At the GGA-PBEsol level, trigonal As2 Ba1 La1 Pd2 (space group P$\bar{3}$m1) shows a density of states N(E) averaged over approximately E$_F$ ± 0.2 eV of 0.288 states/eV per atom.
At the HSE level, cubic Co1 Ni1 (space group Pm$\bar{3}$m) shows a density of states N(E) averaged over approximately E$_F$ ± 0.2 eV of 0.605 states/eV per atom, a spin polarization around the Fermi energy of -63.23 % and a maximum local spin moment of 2.151 μB. Measurements on Co1 Ni1 (alloy, Fm-3m) find an ordered moment of 1.8 μB (for Co, neutron diffuse scattering).
According to GGA-PBEsol, hexagonal Cu5 Ta1 (space group P$\bar{6}$2m) has a density of states N(E) averaged over approximately E$_F$ ± 0.2 eV of 0.437 states/eV per atom.
At the LDA level, tetragonal Ni1 Pt2 Zr1 (space group I4/mmm) shows a density of states N(E) averaged over approximately E$_F$ ± 0.2 eV of 0.514 states/eV per atom and a Fermi-surface average of v$_F$ of 3.702 10⁵ m/s.